Calculated properties

Compound, Space group, measured, Functional, Remark, Formation energy [eV/atom]
monoclinic BaTiAs2O8, C2/m, -, SevenNet-0 (machine-learned potential), -, -2.1
monoclinic Ga5As4Sb, Cm, -, MACE-MPA-0 (machine-learned potential), -, -0.3
trigonal Ti2PtS4Se2, P3m1, -, rVV10, -, -1.0
cubic HfCu3S4, P-43m, -, r2SCAN, -, -0.7
tetragonal Mo2Co2PtNi, P4/mmm, -, r2SCAN, -, 0.2
trigonal Na2LiIrBr6, P-3m1, -, PET-OMat-S (machine-learned potential), -, -1.1
Sr2Ir3Ag, R-3m, -, HSE06, doubtful: it includes the strain energy of another functional's geometry, -0.1
triclinic Zn3V2O8, P-1, -, HSE06, -, -2.0
cubic WFeCoSi, F-43m, -, BEEF-vdW, -, -0.1
orthorhombic SrPbHf2S4O2, Imm2, -, LDA, doubtful: it includes the strain energy of another functional's geometry, -2.2
Ca4N4SeS, C2, -, LDA, -, -1.4
orthorhombic Ba4SbP, Cmcm, -, PET-MAD-S 1.6 (machine-learned potential), -, -1.0
monoclinic Pb2Sn2Te3Se, Cm, -, LDA, doubtful: it includes the strain energy of another functional's geometry, -0.3
orthorhombic La4NiGa3, Pmm2, -, PET-OMat-S (machine-learned potential), -, -0.5
rhombohedral Sr7CaP4, R3m, -, r2SCAN+D3(BJ), -, -1.0
Ga5P3As2, Imm2, -, LDA, -, -0.4
monoclinic Sn3Ge2Si3, Cm, -, PET-OMat-S (machine-learned potential), -, 0.1
orthorhombic Ba2PtO4, Cmmm, -, HSE06, doubtful: two programs disagree under PBEsol, -1.8
tetragonal TiPtNiZn, I-4m2, -, r2SCAN, -, -0.7
rhombohedral RbCrS2, R3m, -, MS-PBEl, -, -1.0
tetragonal Sc2Co, I4/mcm, "formation enthalpy = -0.2767 eV/atom (powder, direct synthesis calorimetry)", HSE06, -, -0.1
rhombohedral Be3CdZn3Se7, R3m, -, PBEsol, -, -0.6
cubic MgHfNi2, Fm-3m, -, r2SCAN, -, -0.3
monoclinic PbHg3TeSe3, Cm, -, PET-OMat-S (machine-learned potential), -, -0.2
cubic MgTiZnPt, F-43m, -, PBEsol, -, -0.6
hexagonal Zn4Pt2InAl, P-6m2, -, r2SCAN, -, -0.4
orthorhombic TiNbO4, Cmmm, -, LDA, doubtful: it includes the strain energy of another functional's geometry, -3.2
InGa2Al2Sb5, Cm, -, PBEsol, -, -0.1
rhombohedral Al6GaP3As4, R3m, -, vdW-DF-cx, doubtful: it includes the strain energy of another functional's geometry, -0.5
rhombohedral In4AlAs4Sb, R3m, -, PBEsol, -, -0.2
monoclinic Ag2HgGeSe3Te, Cm, -, PBEsol, -, -0.1
Ga5P4As, Imm2, -, PET-OMat-S+D3(BJ) (machine-learned potential), -, -0.4